{"formula": "Na₂MoO₂S₂", "sg": "No. 15", "xc": "HSE", "calculated lowest direct bandgap [eV]": 3.010}
{"formula": "In₂Al₃As₃P₂", "sg": "No. 44", "case": "at p = 8 GPa", "xc": "r2SCANh", "calculated lowest direct bandgap [eV]": 2.004}
{"formula": "KHBr₂", "sg": "No. 166", "xc": "DD-r2SCANH", "calculated lowest direct bandgap [eV]": 7.772}
{"formula": "Tl2Ag2SeTe", "sg": "P-6m2", "xc": "HSE", "calculated lowest direct bandgap [eV]": 0.319, "harmonic average of the effective mass of holes over crystal directions [m_0]": 0.119}
{"formula": "BaSiF₆", "sg": "No. 166", "xc": "r2SCAN+SOC", "calculated lowest direct bandgap [eV]": 8.796}
{"formula": "Ga4BiAs3", "sg": "P-43m", "xc": "HSE", "calculated lowest direct bandgap [eV]": 0.317}
{"formula": "Pb₄SSe₃", "sg": "No. 123", "xc": "HSE", "calculated lowest direct bandgap [eV]": 0.757}
{"formula": "CdZn₄Te₅", "sg": "No. 44", "xc": "HSE", "calculated lowest direct bandgap [eV]": 2.030}
{"formula": "SbTeSe", "sg": "No. 12", "xc": "PBEsol+D3(BJ)", "remark": "doubtful: the gap is so narrow that the bands may be crossed or inverted", "calculated lowest direct bandgap [eV]": 0.288}
{"formula": "Na2SiSeO6", "sg": "R3", "case": "+0.75% biaxial strain in the (11-20) plane", "xc": "evGW0@r2SCAN", "calculated lowest direct bandgap [eV]": 6.507}
{"formula": "ZnSnAsSb", "sg": "R3m", "xc": "HSE", "calculated lowest direct bandgap [eV]": 0.605}
{"formula": "Y2ScInN4", "sg": "Cmmm", "case": "at 2 GPa", "xc": "HSE", "calculated lowest direct bandgap [eV]": 1.900}
{"formula": "SnZrSe4", "sg": "I-4", "case": "on the lattice of SnGeSe4", "xc": "DD-r2SCANH", "calculated lowest direct bandgap [eV]": 2.511}
{"formula": "KHI₂", "sg": "No. 140", "case": "+1.5% (001) biaxial strain", "xc": "DD-r2SCANH", "calculated lowest direct bandgap [eV]": 6.027}
{"formula": "PNO", "sg": "I212121", "case": "+0.8% uniaxial strain along [100]", "xc": "HSE", "calculated lowest direct bandgap [eV]": 7.255}
{"formula": "CsNaCdTe₂", "sg": "No. 119", "xc": "HSE", "calculated lowest direct bandgap [eV]": 1.966}
{"formula": "Sr2CdBi2", "sg": "Cmc21", "xc": "HSE", "calculated lowest direct bandgap [eV]": 0.456}
{"formula": "tetradymite-type Bi2Te2Se", "sg": "R-3m", "case": "+1.5% uniaxial strain along [1-100]", "measured": "unstrained Bi2Te2Se (R-3m): band gap = 0.3 eV", "xc": "HSE06+D3(BJ)", "calculated lowest direct bandgap [eV]": 0.315, "energy relative to the unstrained structure [meV per atom]": 1.299, "σ (uniaxial, tension positive) [GPa]": 0.921}
{"formula": "K₂HfF₄BrCl", "sg": "No. 8", "case": "at p = 6 GPa", "xc": "GGA-PBEsol", "calculated lowest direct bandgap [eV]": 4.959}
{"formula": "AlBN₂", "sg": "No. 115", "case": "under +0.75% shear between [100] and [001]", "xc": "RS-DDH", "calculated lowest direct bandgap [eV]": 4.808}
{"formula": "BiNbO4", "sg": "Cmc21", "case": "+2.25% uniaxial strain along [010]", "measured": "unstrained BiNbO4 (P-1): band gap = 3.36 eV (powder, diffuse reflectance)", "xc": "r2SCAN+D3(BJ)", "calculated lowest direct bandgap [eV]": 3.145}
{"formula": "In₂GaAl₂N₅", "sg": "No. 119", "xc": "r2SCAN+D3(BJ)-ATM", "calculated lowest direct bandgap [eV]": 1.410}
{"formula": "Rb₂AuCuTe₂", "sg": "No. 187", "xc": "PBE0-1/3", "calculated lowest direct bandgap [eV]": 1.552}
{"formula": "As₂O₃", "sg": "No. 43", "measured": "As2O3 (monoclinic, P21/c): band gap = 4.0 eV", "xc": "HISS", "calculated lowest direct bandgap [eV]": 5.646}
{"formula": "MgGeAs₂", "sg": "No. 122", "xc": "r2SCAN0", "calculated lowest direct bandgap [eV]": 2.528}
{"formula": "BeHgZn3S3Te2", "sg": "Cm", "xc": "HSE", "calculated lowest direct bandgap [eV]": 1.531}
{"formula": "In3Al2AsSb4", "sg": "R3m", "case": "-1.5% biaxial strain in the (0001) plane, other dimensions held", "xc": "B1WC", "calculated lowest direct bandgap [eV]": 0.452}
{"formula": "Hf₂PtSe₃STe₂", "sg": "No. 8", "case": "(001) biaxial strain, ε_∥ = +3%, ε_⊥ = 0", "xc": "r2SCAN+D3(BJ)", "calculated lowest direct bandgap [eV]": 0.917}
{"formula": "Mg₃CdSSeTe₂", "sg": "No. 8", "case": "at p = 2 GPa", "xc": "DFT-LDA", "calculated lowest direct bandgap [eV]": 1.460}
{"formula": "Al2Se2Te", "sg": "I41md", "xc": "mBJ", "calculated lowest direct bandgap [eV]": 3.169}
{"formula": "Ga4Al3N7", "sg": "R3m", "xc": "HSE", "calculated lowest direct bandgap [eV]": 3.607, "harmonic average of the effective mass of holes over crystal directions [m_0]": 0.723}
{"formula": "Cd2Hg3S3Se2", "sg": "Imm2", "case": "+2.4% biaxial strain in the (001) plane", "xc": "HSE12s", "calculated lowest direct bandgap [eV]": 0.767, "energy relative to the unstrained structure [meV per atom]": 4.564, "direction-averaged in-plane stress σ_ip (positive for tension) [GPa]": 1.117}